trigonal CuScNF [No. 156] | MS2 | calculated Eg^dir 1.596 eV
ScSb3SeTe5, two-dimensional (2D) nanosheet | PET-OMAD-S (machine-learned potential) | lowest optical-branch frequency at the BZ center (negative for an imaginary mode) 42.87 1/cm
monoclinic Ga6PSb5 [No. 8] | PET-OMAD-S (machine-learned potential) | θD^el 251.0 K
monoclinic WMn2P12 [No. 15] | PBE | lattice parameter a 16.00 Å | b-axis length 5.733 Å | c 10.58 Å | conventional unit cell angle β 115.9 degrees
trigonal ordered Zr0.5Ti0.5S2 [No. 164] | SevenNet-l3i5+D3(BJ) (machine-learned potential) | arithmetic mean of the Voigt and Reuss shear moduli 29.43 GPa | VRH Young's modulus 71.43 GPa | single-crystal elastic constant C11 130.4 GPa | single-crystal elastic constant C12 30.06 GPa | single-crystal elastic constant C13 11.68 GPa | single-crystal elastic constant C33 50.78 GPa
triclinic Hf3Ge3Si6N16 [No. 1] | SCAN | orientationally averaged effective hole mass (harmonic average) 2.207 m₀
monoclinic ordered Hf0.5Ti0.5WSi2 [No. 6] | LDA | electronic density of states near the Fermi level (within about 0.4 eV) 0.575 states/eV per atom
orthorhombic Ga2AlAs3 [No. 44] | HSE06@PBE | calculated Eg^dir 1.719 eV
AuAg2Sn3 [Fmm2] | PET-OMAD-S (machine-learned potential) | mean atomic volume 21 Å3/atom
trigonal Mg2ZnO3 [No. 164], -1% equibiaxial strain in (0001) | PBEsol (remark: doubtful) | orientationally averaged effective hole mass (harmonic average) 2.199 m₀
tetragonal Mg3PdNi8 [No. 115] | SevenNet-l3i5 (machine-learned potential) | arithmetic mean of the Voigt and Reuss shear moduli 57.88 GPa | VRH Young's modulus 152.6 GPa | single-crystal elastic constant C11 224.6 GPa | single-crystal elastic constant C12 88.49 GPa | single-crystal elastic constant C13 109.7 GPa | single-crystal elastic constant C33 196.5 GPa
orthorhombic ordered W0.75Mo0.25Se2 [No. 44], -1.5% equibiaxial strain in (010) | GFN1-xTB (tight binding) | orientationally averaged effective hole mass (harmonic average) 1.171 m₀
příbramite (CuSbSe2), +3% equibiaxial strain in (001) | MACE-MPA-0 (machine-learned potential) | strain energy Es 7.876 meV atom⁻¹ | mean in-plane stress σ∥ (positive = tensile) 1.576 GPa
cubic MgNb3 [No. 221] | PBEsol | crystal density 7.068 g/cm^3 | average nearest-neighbor distance 2.931 Å | lattice parameter a 4.144 Å | d_min(Nb–any atom) 2.931 Å
HgFe2S4 [Fd-3m] | r2SCAN | magnetic moment per atom 0.3 μB per atom
hexagonal ordered Ga0.25Sc0.75N [No. 187] | PBEsol | lowest optical-branch frequency at the BZ center (negative for an imaginary mode) 142.0 1/cm | ε∞ (isotropic average) 7.609 | mean long-wavelength refractive index 2.758
orthorhombic ordered GaP0.125As0.75Sb0.125 [No. 25], -1% equibiaxial strain in (001) | HSE06@PBE | calculated energy band gap 1.1 eV
trigonal AlIn2N3 [No. 164] | PET-OMat-S+D3(BJ) (machine-learned potential) (remark: without LO-TO splitting) | highest phonon wavenumber at q = 0 (without LO–TO splitting) 604 1/cm
trigonal InAl5As6 [No. 156] | r2SCAN (remark: doubtful: it includes the strain energy of another functional's geometry) | ΔEf -0.6 eV atom⁻¹
orthorhombic ordered PbZr0.5Ti0.5O3 [No. 38] | SevenNet-0 (machine-learned potential) | lowest optical-branch frequency at the BZ center (negative for an imaginary mode) 42.74 1/cm
hexagonal Na3Sb [No. 194], -0.8% equibiaxial strain in (0001) | PBEsol | lowest optical-branch frequency at the BZ center (negative for an imaginary mode) 45.28 1/cm
trigonal ordered HfS1.75Se0.25 [No. 156], -2.25% equibiaxial strain in (0001) | MACE-MPA-0+D3(BJ) (machine-learned potential) | strain energy Es 12.79 meV atom⁻¹ | mean in-plane stress σ∥ (positive = tensile) -4.338 GPa
SnO, two-dimensional (2D) nanosheet, in-plane εxx = εyy = +1% | PBE | E_vac − E_CBM 2.8 eV
orthorhombic EuInO2Cl [No. 63] | PBE+U | mean atomic volume 22 Å3/atom
monoclinic ordered W0.5Mo0.5STe [No. 6] | PBE+D3(BJ) | shortest W–neighbor distance in the first coordination shell 2.388 Å | longest W bond length in the first coordination shell 2.942 Å
hexagonal Fe2Pd [No. 187] | SevenNet-l3i5 (machine-learned potential) (remark: without LO-TO splitting) | highest phonon wavenumber at q = 0 (without LO–TO splitting) 367 1/cm
tetragonal InBi [No. 129] | vdW-DF | mean atomic volume 35 Å3/atom; vs measured: volume = 29.88 Å³/atom (diffraction)
orthorhombic MnCoNi6 [No. 25] | PBE | magnetic moment per atom 1.1 μB per atom
GeBi2Te4, two-dimensional (2D) nanosheet | HSE06 | E_vac − E_CBM 4.1 eV
trigonal Hf4ZrNbN6 [No. 156], +1.5% equibiaxial strain in (0001) | r2SCAN | relative change in the (0001) interplanar spacing -1.380 %
tetragonal SrNbO3 [No. 127], under uniaxial strain of +1.6% in the [001] direction | LDA | mean atomic volume 13 Å3/atom; vs measured: unstrained SrNbO3 (Pnma): volume = 13.07 Å³/atom (diffraction)
Fe3CoB4 [Imm2] | PBEsol | crystal density 7.222 g/cm^3 | average nearest-neighbor distance 1.950 Å | lattice parameter a 2.893 Å | b-axis length 2.915 Å | c 14.71 Å | Co-site bond length averaged over the 7 nearest neighbours 2.097 Å